Calculated properties

hexagonal ordered KBeP₀.₅As₀.₅ in P-6m2; rSCAN; average volume per atom: 21.7 Å³ per atom
tetragonal Cs₂GeF₂Cl₄ in I4/mmm; DD-PBE0; calculated energy gap: 6.74 eV
wurtzite-derived Zn₂PN₃, (010) biaxial strain, ε = -1%; B1WC; calculated energy gap: 4.14 eV [measured: unstrained Zn2PN3 (Cmc21): band gap 3.7 eV (powder, diffuse reflectance)]
tetragonal ordered CdS₀.₂₅Se₀.₂₅Te₀.₅ in I-42m; r2SCAN meta-GGA; CBM effective mass: 0.10 m_0
AgAl5 in P1; r2SCAN meta-GGA; calculated energy gap: 0.00 eV
Sc2GaAl in Fm-3m; DFT (PBEsol); average volume per atom: 18.4 Å³ per atom
tetragonal CdZnGaAl₂ in I4mm; r2SCAN meta-GGA; ρλ product along [001]: 28.62 10⁻¹⁶ Ω m²
orthorhombic SrCaAuCu in Amm2; r²SCAN+SOC; E_form: -0.47 eV/atom
alpha-PtO₂ in P6₃mc, (0001) biaxial strain, ε = -1%; PET-OMat-S+D3(BJ) (machine-learned potential); average volume per atom: 11.9 Å³ per atom
tetragonal BaZnAl₃ in I-4m2; r2SCAN meta-GGA; near-Fermi-level density of states (DOS, window half-width ≈ 0.2 eV): 0.336 states/eV per atom; directionally averaged bare plasma frequency: 4.576 eV; intraband plasma frequency ω_p (E ∥ ab): 4.870 eV; free-carrier plasma energy in the c direction: 3.924 eV; orientation-averaged ρλ product: 18.18 10⁻¹⁶ Ω m²; ρ_0λ within the basal plane: 16.95 10⁻¹⁶ Ω m²
hexagonal Hf₂GaC in P6₃/mmc; r²SCAN+SOC; average volume per atom: 16.1 Å³ per atom
tetragonal Co₄Si in I4/m; DFT (PBEsol); K_0: 232 GPa